Computed values

compound	space group	system	functional	result	experiment
MgCd3SSe3	P3m1	-3% biaxial strain in the (0001) plane	HSE06	lattice parameter a 4.143 Å; c 14.26 Å; density ρ 4.939 g/cc; ⟨dNN⟩ 2.564 Å; d_min(S–first shell) 2.536 Å; longest S–X distance (X = first-shell neighbor) 2.546 Å	-
NbSnS4	C2/m	-	r²SCAN+D3(BJ)	lattice parameter a 13.11 Å; lattice parameter b 3.533 Å; c 6.435 Å; density ρ 4.328 g/cc; ⟨dNN⟩ 2.492 Å; β (conventional cell) 118.9 deg	-
SrAs2Se3S	P1	P1 order with 59% unlike pairs	r2SCAN	lattice parameter a 5.904 Å; lattice parameter b 6.083 Å; c 6.181 Å; density ρ 4.117 g/cc; ⟨dNN⟩ 2.437 Å	-
C2Cl4N3P	Cmcm	at 0.5 GPa	HSE06+D3	lattice parameter a 7.105 Å; lattice parameter b 12.78 Å; c 8.604 Å; density ρ 2.030 g/cc; ⟨dNN⟩ 1.552 Å; d_min(N–first shell) 1.304 Å	-
SrAg2AuGa4	I4/mmm	+3.6% uniaxial strain along [001]	r2SCAN	lattice parameter a 6.143 Å; c 17.76 Å; density ρ 7.720 g/cc; ⟨dNN⟩ 2.740 Å; d_min(Sr–first shell) 3.367 Å; longest Sr–X distance (X = first-shell neighbor) 3.648 Å	-
y-YDS	-	+0.5% biaxial strain in the (010) plane	r2SCAN	lattice parameter a 5.067 Å; lattice parameter b 8.041 Å; c 7.380 Å; density ρ 4.039 g/cc; ⟨dNN⟩ 1.727 Å; d_min(O–first shell) 1.608 Å	Y2Si2O7 (P21/m): a = 5.036, b = 8.065, c = 7.327 Å (single crystal, single-crystal X-ray diffraction, on the paper's own axes); unstrained Y2Si2O7 (phase not stated): density = 4.06 g/cm³
NiWO4	P2/c	-	HSE06	lattice parameter a 4.618 Å; lattice parameter b 5.676 Å; c 4.916 Å; density ρ 7.902 g/cc; ⟨dNN⟩ 1.874 Å; β (conventional cell) 89.93 deg	a = 4.599, c = 4.907 Å (monoclinic wolframite, diffraction, on the paper's own axes)
MnTi2CrZr2	Cmcm	-	PBEsol	lattice parameter a 5.544 Å; lattice parameter b 8.338 Å; c 8.371 Å; density ρ 6.611 g/cc; ⟨dNN⟩ 2.575 Å	-